{"compound": "AgHgSI", "space_group": "#33", "method": "r2SCAN+rVV10", "cell volume per atom [Å³/atom]": 29.0, "expt.": "AgHgSI (Pmma): volume 29.06 Å³/atom (diffraction)"}
{"compound": "LiMg2TcN4", "space_group": "Pmn21", "method": "r2SCAN with independent particles and HSE06's gap, where absorption reaches 1 per μm", "remark": "by direct transitions alone, 0.09 eV above the indirect gap", "absorption onset (α = 1 μm⁻¹) [eV]": 3.26}
{"compound": "Na3TmTl4", "space_group": "#119", "method": "r2SCAN", "ρ [g/cm³]": 8.52, "Fermi-level density of states [per eV per atom]": 0.397}
{"compound": "beryllium aluminate", "space_group": "#155", "method": "HSE06, on the structure from r2SCAN", "ε_∞ (HSE06)": 2.21}
{"compound": "magnesium indium selenide", "space_group": "#166", "method": "HSE06", "computed energy gap [eV]": 1.27}
{"compound": "CsGaSiO4", "space_group": "#173", "method": "HSE06", "computed E_g^dir [eV]": 6.01, "ρ [g/cm³]": 4.20, "ΔE vs. competing phases [meV/atom]": 28}
{"compound": "MgInGaTe4", "space_group": "#82", "method": "r2SCAN+rVV10", "heat of formation [eV/atom]": -0.58}
{"compound": "SnBiAsTe", "space_group": "#164", "method": "vdW-DF3-opt2", "cell volume per atom [Å³/atom]": 30.3}
{"compound": "AcAu", "space_group": "Cmcm", "method": "anisotropic Eliashberg theory in PBEsol", "anisotropic Eliashberg T_c [K]": 0.0}
{"compound": "boron oxide-I", "method": "r2SCAN, at 300 K with vibrations", "r2SCAN volume at 300 K including vibrational effects [Å³/atom]": 9.32, "expt.": "volume 9.05 Å³/atom (diffraction)"}
{"compound": "NaHF2", "space_group": "R-3m", "method": "r2SCAN+rVV10", "ρ [g/cm³]": 2.26, "ΔE vs. competing phases [meV/atom]": -28, "cohesive energy (E_coh) [eV/atom]": 3.72, "expt.": "density 2.14 g/cm³"}
{"compound": "CsB(OH)4", "space_group": "#90", "system": "gap: G0W0", "method": "the Bethe-Salpeter equation (on r2SCAN's bands, from G0W0's gap)", "computed first bright exciton energy (based on the G0W0 gap) [eV]": 8.15}
{"compound": "zirconium silicon selenide", "space_group": "#129", "method": "r2SCAN+rVV10", "magnetic moment per atom [Bohr magnetons per atom]": 0.00}
{"compound": "MgPt2Ga", "space_group": "#225", "method": "r2SCAN, for the best-conducting or the mean polarisation", "lowest plasmon energy for the electric field along the most conductive direction or averaged over directions [eV]": 18.41}
{"compound": "HgSi2O4", "space_group": "#166", "method": "r2SCAN, averaged at 300 K", "⟨m_h*⟩ [mₑ]": 0.97}
{"compound": "ThRu3C", "space_group": "Pm-3m", "method": "r2SCAN", "ρ [g/cm³]": 12.18, "cohesive energy (E_coh) [eV/atom]": 6.79, "Fermi-level density of states [per eV per atom]": 0.378}